{"formula": "orthorhombic Nb4Pd", "sg": "Fmmm", "xc": "PBEsol", "volume [Å^3/atom]": 17}
{"formula": "rhombohedral Al2B2GaSb5", "sg": "R3m", "case": "uniaxial strain ε = -1.5% along [0001]", "xc": "r²SCAN0", "volume [Å^3/atom]": 24}
{"formula": "V4Au2CN", "sg": "P-3m1", "xc": "r2SCAN", "volume [Å^3/atom]": 12}
{"formula": "tetragonal Ag2HgSbTe4", "sg": "I-42m", "xc": "PET-OMAD-S (machine-learned potential)", "volume [Å^3/atom]": 34}
{"formula": "rhombohedral F6SnSr", "sg": "R-3", "xc": "PBEsol", "volume [Å^3/atom]": 13}
{"formula": "wurtzite InN", "sg": "P63mc", "xc": "r2SCAN", "volume [Å^3/atom]": 16, "experimental value": "volume = 15.39 Å³/atom (diffraction)"}
{"formula": "triclinic CuS6Y3", "sg": "P-1", "xc": "MACE-MPA-0 (machine-learned potential)", "volume [Å^3/atom]": 23}
{"formula": "orthorhombic B8Mn3W", "sg": "Fmmm", "xc": "MACE-MPA-0 (machine-learned potential)", "volume [Å^3/atom]": 8}
{"formula": "MnNi3Ga2", "sg": "P-3m1", "case": "-1.5% biaxial strain in the (0001) plane", "xc": "r2SCAN", "volume [Å^3/atom]": 12}
{"formula": "monoclinic HS2Sb", "sg": "C2/m", "xc": "BEEF-vdW", "volume [Å^3/atom]": 24}
{"formula": "orthorhombic Ge3Si", "sg": "Pmma", "case": "biaxially strained by +3% in the (010) plane", "xc": "rSCAN", "volume [Å^3/atom]": 23}
{"formula": "monoclinic Al2Cu2SSeTe2", "sg": "C2", "case": "uniaxial strain ε = -1.5% along [010]", "xc": "r2SCAN", "volume [Å^3/atom]": 23}
{"formula": "galena (PbS)", "sg": "Fm-3m", "xc": "r²SCAN+rVV10", "volume [Å^3/atom]": 26, "experimental value": "volume = 25.86 Å³/atom (120 K, diffraction)"}
{"formula": "tetragonal CeCuOTe", "sg": "P4/nmm", "xc": "r2SCAN", "volume [Å^3/atom]": 20}
{"formula": "InGaS3", "sg": "P21/m", "xc": "LDA", "volume [Å^3/atom]": 22}
{"formula": "cubic AlCl6Cs2Li", "sg": "Fm-3m", "xc": "PET-OMAD-S (machine-learned potential)", "volume [Å^3/atom]": 25}
{"formula": "tetragonal Cl4Cs2RbTl", "sg": "I4/mmm", "case": "uniaxial strain ε = +1% along [001]", "xc": "r²SCAN0", "volume [Å^3/atom]": 39}
{"formula": "trigonal CCu2NV4", "sg": "P-3m1", "xc": "HSE06", "volume [Å^3/atom]": 11}
{"formula": "In2Ga2Sb3As", "sg": "P4mm", "xc": "PBEsol", "volume [Å^3/atom]": 24}
{"formula": "LiNbO3-type zinc metatitanate", "case": "biaxially strained by -1.5% in the (0001) plane", "xc": "PBEsol", "volume [Å^3/atom]": 10}
{"formula": "MoNi5", "sg": "P-62m", "xc": "BEEF-vdW", "volume [Å^3/atom]": 12}
{"formula": "orthorhombic ZnAs (zinc monoarsenide)", "sg": "Pbca", "case": "uniaxial strain ε = -2.4% along [010]", "xc": "PBEsol", "volume [Å^3/atom]": 19, "experimental value": "unstrained ZnAs (Pbca): volume = 19.46 Å³/atom (100 K, diffraction)"}
{"formula": "tetragonal Ga2PtRu", "sg": "P4/mmm", "xc": "PET-OMat-S (machine-learned potential)", "volume [Å^3/atom]": 14}
{"formula": "TaNbW2", "sg": "P2/m", "xc": "SevenNet-0 (machine-learned potential)", "volume [Å^3/atom]": 17}